DFT results

When Y2Pd4In3 (space group No. 164) is calculated with HSE12, the density of electronic states g(E) within roughly 0.2 eV on either side of the Fermi level is 0.301 states/eV per atom. We ran r²SCAN on TiCrP (space group P-62m) and found that its density of electronic states g(E) within roughly 0.2 eV on either side of the Fermi level is 0.513 states/eV per atom. We ran rev-vdW-DF2 on sudovikovite (platinum(IV) selenide) (shear strain of +3.38% between the [1-100] and [11-20] directions) and found that its density of electronic states g(E) within roughly 0.2 eV on either side of the Fermi level is 0.282 states/eV per atom, its average Fermi velocity is 4.337 10⁵ m/s, its E(ε) − E(0) is 4.293 meV atom⁻¹ and its shear stress σs is 1.984 GPa. When V3Mo3Si2 (space group No. 155) (shear strain of +3.6% between the [1-100] and [0001] directions) is calculated with GGA-PBEsol, the density of electronic states g(E) within roughly 0.2 eV on either side of the Fermi level is 0.406 states/eV per atom, the E(ε) − E(0) is 7.790 meV atom⁻¹ and the shear stress σs is 5.219 GPa. When Sr3Zn4Si2 (space group No. 12) (under an applied pressure of 6 GPa) is calculated with LDA, the density of electronic states g(E) within roughly 0.2 eV on either side of the Fermi level is 0.421 states/eV per atom. We ran PBEsol+SOC on Rh2Cu3 (space group R-3m) and found that its density of electronic states g(E) within roughly 0.2 eV on either side of the Fermi level is 0.868 states/eV per atom. When CoIr (space group No. 156) is calculated with r²SCAN, the density of electronic states g(E) within roughly 0.2 eV on either side of the Fermi level is 1.070 states/eV per atom, the average Fermi velocity is 3.237 10⁵ m/s, the spin polarization near the Fermi level is -20.15 % and the maximum atom-resolved spin moment is 2.098 μB. We ran BEEF-vdW on Ga5N2PSb2 (space group No. 160) (under an applied pressure of 2.5 GPa) and found that its density of electronic states g(E) within roughly 0.2 eV on either side of the Fermi level is 0.162 states/eV per atom. We ran GGA-PBEsol on Ir5Cu2Ni (space group No. 166) and found that its density of electronic states g(E) within roughly 0.2 eV on either side of the Fermi level is 1.385 states/eV per atom. When SrMoO3 (strontium molybdenum trioxide) (space group No. 74) (shear strain of +2.25% between the [100] and [001] directions) is calculated with rev-vdW-DF2 (remark: doubtful), the density of electronic states g(E) within roughly 0.2 eV on either side of the Fermi level is 0.404 states/eV per atom. When Au2Ag6Bi (space group Immm) is calculated with HSE06 (remark: doubtful), the density of electronic states g(E) within roughly 0.2 eV on either side of the Fermi level is 0.219 states/eV per atom. We ran mBEEF on CoIrGe2 (space group No. 4) and found that its density of electronic states g(E) within roughly 0.2 eV on either side of the Fermi level is 0.325 states/eV per atom. When Nb2Ge (space group I4/mmm) is calculated with GGA-PBEsol, the density of electronic states g(E) within roughly 0.2 eV on either side of the Fermi level is 0.554 states/eV per atom, the average Fermi velocity is 4.568 10⁵ m/s, the Hill-averaged shear modulus GH is 90.42 GPa, the isotropic Young's modulus in the Voigt–Reuss–Hill (VRH) scheme is 233.2 GPa, the second-order elastic constant C11 is 283.9 GPa and the second-order elastic constant C12 is 137.3 GPa. When MnNi5Fe2 (space group No. 139) ((001) in-plane biaxial strain of -2%) is calculated with r²SCAN, the density of electronic states g(E) within roughly 0.2 eV on either side of the Fermi level is 0.485 states/eV per atom, the spin polarization near the Fermi level is -48.79 % and the maximum atom-resolved spin moment is 3.507 μB. When Rb2NaZnF6 (space group No. 139) (keeping the K2NaZnF6 lattice) is calculated with HSE06, the density of electronic states g(E) within roughly 0.2 eV on either side of the Fermi level is 0.609 states/eV per atom. We ran LAK on CaSrZn2Sn2 (space group No. 164) (keeping the BaSrZn2Sn2 lattice) and found that its density of electronic states g(E) within roughly 0.2 eV on either side of the Fermi level is 0.238 states/eV per atom. We ran SOGGA on Fe2PtAl3 (space group No. 123) (under uniaxial strain of +2% in the [100] direction) and found that its density of electronic states g(E) within roughly 0.2 eV on either side of the Fermi level is 0.706 states/eV per atom, its spin polarization near the Fermi level is -45.06 %, its maximum atom-resolved spin moment is 0.306 μB, its E(ε) − E(0) is 1.502 meV atom⁻¹ and its σ_uniaxial (tensile > 0) is 2.088 GPa. We ran r²SCAN on NaAc2FeS6 (space group No. 225) and found that its density of electronic states g(E) within roughly 0.2 eV on either side of the Fermi level is 0.319 states/eV per atom, its spin polarization near the Fermi level is -59.00 % and its maximum atom-resolved spin moment is 2.642 μB. When Sr4CaZn (space group P4/mmm) (-3.6% biaxial strain in the (001) plane) is calculated with HSE06, the density of electronic states g(E) within roughly 0.2 eV on either side of the Fermi level is 0.950 states/eV per atom, the E(ε) − E(0) is 10.65 meV atom⁻¹ and the average of the two in-plane principal stresses (tension taken as positive) is -1.059 GPa. We ran GGA-PBEsol on Ta3V4 (space group No. 139) and found that its density of electronic states g(E) within roughly 0.2 eV on either side of the Fermi level is 1.611 states/eV per atom, its Hill-averaged shear modulus GH is 48.21 GPa, its isotropic Young's modulus in the Voigt–Reuss–Hill (VRH) scheme is 133.9 GPa, its second-order elastic constant C11 is 288.0 GPa, its second-order elastic constant C12 is 154.9 GPa and its second-order elastic constant C13 is 156.7 GPa. We ran GGA-PBEsol on Ti3V2Hf3 (space group Immm) (at 4 GPa) and found that its density of electronic states g(E) within roughly 0.2 eV on either side of the Fermi level is 1.733 states/eV per atom. When ordered MnAl0.5Ga0.5 (space group No. 123) is calculated with HSE06, the density of electronic states g(E) within roughly 0.2 eV on either side of the Fermi level is 0.369 states/eV per atom, the spin polarization near the Fermi level is -25.12 % and the maximum atom-resolved spin moment is 4.229 μB. We ran MS2 on NiPt (space group Amm2) (+0.5% uniaxial strain along [001]) and found that its density of electronic states g(E) within roughly 0.2 eV on either side of the Fermi level is 0.605 states/eV per atom, its spin polarization near the Fermi level is -40.80 % and its maximum atom-resolved spin moment is 1.114 μB. In the lab, unstrained Ni0.5Pt0.5 (alloy, Fm-3m) shows an ordered moment of 0.28 μB (for Ni, magnetic diffuse neutron scattering). When FeNi5 (space group No. 65) (under uniaxial strain of +4.5% in the [001] direction, other dimensions fixed) is calculated with GGA-PBEsol, the density of electronic states g(E) within roughly 0.2 eV on either side of the Fermi level is 0.996 states/eV per atom, the spin polarization near the Fermi level is -67.10 %, the maximum atom-resolved spin moment is 2.829 μB, the E(ε) − E(0) is 18.71 meV atom⁻¹ and the σ_uniaxial (tensile > 0) is 12.49 GPa.